First-principles data

Sn5GeSi4 (Imm2) | PET-OMat-S (machine-learned potential) | volume per atom 28.2 Å³/atom
ordered Si0.5Sn0.5 (Cm), -3% uniaxial strain along [010] | PBEsol | volume per atom 26.2 Å³/atom
PbGe2SnTe5 (P3m1), +2% biaxial strain in the (0001) plane | rev-vdW-DF2 | volume per atom 30.7 Å³/atom
Ag2PdPbO4 (I-4m2) | PBEsol | volume per atom 13.4 Å³/atom
FeMnB (Fmmm) | PBE | volume per atom 9.0 Å³/atom
Ti2NbN3 (Fmmm) | PBEsol | volume per atom 9.7 Å³/atom
ordered GeSe0.5S0.5 (P4/mmm) | PET-OMat-S (machine-learned potential) | volume per atom 21.5 Å³/atom
Cd2Zn2STe3 (Cm) | PBEsol | volume per atom 28.2 Å³/atom
LiAuO (C2/c), at 2.5 GPa | PBEsol | volume per atom 12.7 Å³/atom
vanadium pentoxide (V2O5) (Cmmm) | PET-MAD-S 1.6 (machine-learned potential) | volume per atom 11.3 Å³/atom [experiment: V2O5 (Pmmn): volume 12.80 Å³/atom (292 K, diffraction)]
Tl2In2IClBr2 (P4mm) | PBE | volume per atom 35.1 Å³/atom
PbPtBr6 (R-3m) | PBE | volume per atom 42.0 Å³/atom
Br2Cl3F3 (Cm), +1.5% biaxial strain in the (001) plane | PET-MAD-S 1.6+D3(BJ) (machine-learned potential) | volume per atom 22.9 Å³/atom
TlAlH4 (C2/c) | SevenNet-l3i5 (machine-learned potential) | volume per atom 12.8 Å³/atom
ordered Si0.75Ge0.25O2 (P1) | MACE-MPA-0 (machine-learned potential) | volume per atom 18.1 Å³/atom
Pt3Hg (Pm-3m), +1.6% biaxial strain in the (111) plane | PET-OMAD-S (machine-learned potential) | volume per atom 16.2 Å³/atom
Li2MnNiO4 (Imma) | PBE+U | volume per atom 8.9 Å³/atom
ZrTiO4 (Pmn21), +2% biaxial strain in the (001) plane | PET-MAD-S 1.6 (machine-learned potential) | volume per atom 19.0 Å³/atom
K2PtF4 (Fmmm) | PET-OMat-S (machine-learned potential) | volume per atom 18.8 Å³/atom
HfGe2SiO8 (Cmmm), +2.4% uniaxial strain along [010] | PBEsol | volume per atom 9.9 Å³/atom
AgGa (Pm-3m) | vdW-DF-cx | volume per atom 17.5 Å³/atom [experiment: volume 15.94 Å³/atom (diffraction)]
Ba2SrZr3O9 (Cmmm) | PBE | volume per atom 15.1 Å³/atom
GaAlAs2 (P1), P1 order | PBEsol (remark: doubtful: it relaxed to a cell whose proportions differ from the given one's by over 8%) | volume per atom 22.8 Å³/atom
Ag3Hg (Pm-3m) | PET-OMAD-S (machine-learned potential) | volume per atom 17.5 Å³/atom
CuMnAs (Pmm2), +1% biaxial strain in the (001) plane | PBEsol | volume per atom 13.9 Å³/atom
simple cubic bismuth | PBE | volume per atom 35.0 Å³/atom [experiment: Bi (R-3m): volume 35.38 Å³/atom (diffraction)]
FeCo2Ni (C2/m), +1.5% uniaxial strain along [010] | PBE | volume per atom 11.2 Å³/atom
ordered Cd0.25Mg0.75S (P3m1) | PET-OMat-S (machine-learned potential) | volume per atom 23.9 Å³/atom
ordered Zn0.5Cd0.5O (P4/mmm), +1.2% biaxial strain in the (100) plane | SCAN | volume per atom 11.7 Å³/atom
Sc3InGaN5 (I4mm), +0.5% uniaxial strain along [001] | PBE | volume per atom 11.7 Å³/atom
WMoS3Se (P3m1) | LDA | volume per atom 17.6 Å³/atom
Hf3TiCN3 (P4mm), -1% biaxial strain in the (110) plane | MACE-MPA-0 (machine-learned potential) | volume per atom 11.2 Å³/atom